Ti2Sn3C5 (R3m) by r²SCAN (remark: doubtful) => lattice thermal conductivity along the c axis at 300 K 24.83 W/(m K)
CsKPdC2 (P3m1), on the lattice of RbKPdC2 by PBEsol (remark: without LO-TO splitting) => highest zone-center phonon frequency 1846 cm⁻¹
alpha-titanium by HSE06 (remark: without LO-TO splitting) => highest zone-center phonon frequency 176 cm⁻¹
GeB2ZrS3O3 (P1) by PBE0-1/3 => volume 17 Å³ per atom
TlInBr2Cl (P1) by PET-OMAD-S (machine-learned potential) => transverse speed of sound in a polycrystal 0.989 km/s, elastic Debye temperature 102.8 K
Cs2Ga2BrCl5 (P1), -1% biaxial strain in the (001) plane by PBEsol => lattice constant a 6.124 Å, lattice constant b 7.150 Å, lattice constant c 8.351 Å, density 3.254 g/cm³, mean distance to the nearest neighbour 2.509 Å, shortest distance from Cs to its first shell of neighbours 3.488 Å
HfZrMoCu (F-43m), on the lattice of HfZrMoIr by PET-OMat-S (machine-learned potential) => lowest optical phonon at the zone centre (negative if imaginary) 148.2 cm⁻¹
NbWS2Te2 (P3m1) by r²SCAN => density of states within about 0.2 eV of the Fermi level 0.598 states/eV per atom
MgMoRh2 (P4/mmm) by r²SCAN => density 9.214 g/cm³, mean distance to the nearest neighbour 2.695 Å, lattice constant a 2.865 Å, lattice constant c 7.157 Å, mean distance from the Rh site to its 12 nearest neighbours 2.757 Å
Al4NAs2Sb (I-4) by M05-2X => calculated band gap 2.8 eV
NiC2N2SeS (Cm) by r2SCAN+rVV10 => hole mass (harmonic mean over directions) 0.715 m_e, highest zone-centre vibration of the computed cell 2196 cm⁻¹, largest spin moment on one atom 1.465 μB, energy of mixing from NiC2N2S2 and NiC2N2Se2 in the C2/m structure 2.634 meV/atom
brookite (titanium dioxide) by r2SCAN+D3(BJ)-ATM => calculated band gap 2.7 eV [lab value: band gap 3.0 eV (brookite)]
Ga2Te5 (I4/m), +2.4% uniaxial strain along [001] by HSE06 => calculated smallest direct gap 1.667 eV [lab value: Ga2Te5 (I4/m): smallest direct gap 1.36 eV (film, optical absorption corrected for scattering)]
Na2CaSbH (P4/mmm) by PBEsol => formation energy -0.6 eV per atom
HfIrAuSn (I-4m2) by PET-OMAD-S (machine-learned potential) (remark: doubtful: the cell is unstable against strain in DFT) => elastic constant C11 195.3 GPa, elastic constant C12 128.0 GPa, elastic constant C13 169.9 GPa, elastic constant C33 196.3 GPa, elastic constant C44 51.48 GPa
Pt2SSe (P-4m2) by r²SCAN => lattice constant a 3.580 Å, lattice constant c 6.278 Å, density 10.34 g/cm³, mean distance to the nearest neighbour 2.361 Å